First-principles data

Crystal & Space group & Case & experimental value & Method & Remark & Result \\
\hline
C1 N3 Nb2 W2 & Pm, No. 6 & Ti atom occupying a W lattice site (TiW) (next to 2 C and 4 N), 1 in 6 & - & GGA-PBEsol & - & lattice constant a 5.664 Å; lattice constant b 2.907 Å; lattice constant c 5.777 Å; mean distance from the doped site to its 6 nearest neighbours 2.199 Å; change in volume per atom -0.394 % \\
Fe2As & P4/nmm & Zn substituting for Fe (12-fold site), 1 in 16 & - & GGA-PBEsol & - & substitution energy 1.1 eV \\
InGaS3 & C2/m & - & - & PET-OMAD-S (machine-learned potential) & - & shear modulus (Hill average) 24.21 GPa; Young's modulus (Hill average) 64.11 GPa; Poisson's ratio (Hill average) 0.324; longitudinal speed of sound in a polycrystal 4.627 km/s; transverse speed of sound in a polycrystal 2.360 km/s; elastic Debye temperature 283.3 K \\
L11 NiCu(11-20) slab & - & 7.5 Å film & - & GGA-PBE & - & magnetic moment 0.2 μB/atom \\
Ti2CN & R-3m & - & - & optB86b-vdW & - & density of states within about 0.4 eV of the Fermi level 0.315 states/eV per atom \\
Fe1 Ni1(100) slab & C2/m, No. 12 & 16.4 Å film & - & GGA-PBE & - & work function 4.9 eV \\
H2 Ti1 & - & (110)-oriented slab, about 8 Å thick, with Lu for the outermost Ti & - & PBE+SOC & - & work function 2.8 eV \\
WIrO4 & Cmmm & - & - & r²SCAN & - & density of states within about 0.2 eV of the Fermi level 0.240 states/eV per atom \\
D024 HfPt3 & P63/mmc & - & - & r²SCAN & - & density of states within about 0.4 eV of the Fermi level 0.186 states/eV per atom \\
C1 Mo1 & - & (11-20)-oriented slab, about 7 Å thick, with Ge for the outermost C & - & DFT-LDA & - & work function 4.9 eV \\
BaCu2PAs & I4mm & (100) surface, 6.1 Å film & - & DFT-LDA & doubtful & density of states within about 0.2 eV of the Fermi level 0.608 states/eV per atom \\
Si3 Sn1 & R3m, No. 160 & Sb atom occupying a Sn lattice site (SbSn), 1 in 7 & - & DFT-LDA & - & substitution energy 0.4 eV \\
Al2 S3 & Cc, No. 9 & - & Al2 S3 (α, P61): band gap = 4.1 eV (300 K) & PBE+D3(BJ) & - & calculated widest gap near the Fermi level 2.955 eV; calculated gap between filled and empty levels 2.955 eV \\
As2 Se3 & C2/m, No. 12 & freestanding sheet, 4 layers & - & DFT-LDA & - & ionization potential 5.1 eV \\
A15 Mo3Ge & Pm-3n, No. 223 & - & a = 4.933 Å (polycrystal) & DFT-LDA & - & lattice constant a 4.875 Å \\
As3 B1 In2 & P3m1, No. 156 & neutral In self-interstitial (In_i), under +3% of biaxial strain in the (0001) plane (on the ordered crystal's own axes), 24-atom cell & - & GGA-PBE & - & largest shift of a host atom 0.387 Å \\
Fe3 Ni2(110) slab & C2/m, No. 12 & 11.2 Å film & - & GGA-PBE & - & calculated band gap 0.0 eV \\
corundum-type In2O3 & R-3c & (0001) surface, 9.7 Å film & In2O3 (Ia-3): electron affinity = 4.5 eV & HSE06@PBE & - & electron affinity 4.7 eV \\
As2 In6 P3 Sb1(10-10) slab & P31m, No. 157 & 19.2 Å film & - & GGA-PBEsol & - & electron affinity 4.3 eV \\
Cd5 S4 Se1(11-20) slab & R3m, No. 160 & 6.2 Å film & - & PET-OMAD-S (machine-learned potential) & - & surface energy 0.4 J/m2 \\
C4 Ge1 Si9 & Cm, No. 8 & neutral vacant C site (VC) (site 1 of 4), 42-atom cell & - & GFN1-xTB (tight binding) & - & density of states within about 0.4 eV of the Fermi level 0.169 states/eV per atom \\
calcite-type InBO3 & - & neutral vacant In site (VIn), 40-atom cell & - & r²SCAN & - & mean outward shift of the defect site's first shell of neighbours 0.113 Å; largest shift of a host atom 0.125 Å \\
Al4 S1 Se3 & P3m1, No. 156 & Cl atom occupying a S lattice site (ClS), 1 in 4 & - & PBE+D3(BJ) & doubtful & net spin moment of the cell 0.126 μB; largest spin moment on one atom 0.006 μB \\
Cd1 O1(100) slab & P42/mnm, No. 136 & 9.2 Å film & Cd1 O1 (Fm-3m): mean surface energy = 0.5 J/m² (rough surface enthalpy from heat of dissolution of powder, heat of solution calorimetry) & GGA-PBEsol & - & surface energy 0.6 J/m2 \\
Sb1 Sc1 Se2 Te1 & R3m, No. 160 & freestanding sheet, 1 layer & - & HSE & - & calculated band gap 1.7 eV \\
Mo2 S3 Se1 & Cm, No. 8 & freestanding sheet, 1 layer & - & HSE06@PBE & doubtful & ionization potential 6.1 eV \\
Al3 Cu2 In1 & Fmm2, No. 42 & - & - & GGA-PBE & doubtful: it includes the strain energy of another functional's geometry & formation energy 0.0 eV/atom \\
Cs2 O8 Rb1 Ta1 & I-42m, No. 121 & As atom occupying an O lattice site (AsO) (7-fold site), 1 in 16 & - & r2SCAN+D3(BJ)-ATM & - & net spin moment of the cell 1 μB; largest spin moment on one atom 0.133 μB \\
CdZnS2 & P63mc & (10-10) surface, 10.4 Å film & - & HSE & - & ionization potential 6.3 eV \\
SmCd & Pm-3m & (110) surface, 5.5 Å film & - & GGA-PBEsol & doubtful: it includes the strain energy of another functional's geometry & surface energy 0.6 J/m2 \\
Cr1 F6 Rb2 & Fm-3m, No. 225 & - & - & HSE & - & magnetic moment 0.2 μB/atom \\
In2TeSe & - & (110) film, about 9 Å thick ({100} on the underlying cubic axes), with La for the outermost In & - & GGA-PBE & - & density of states within about 0.2 eV of the Fermi level 0.333 states/eV per atom \\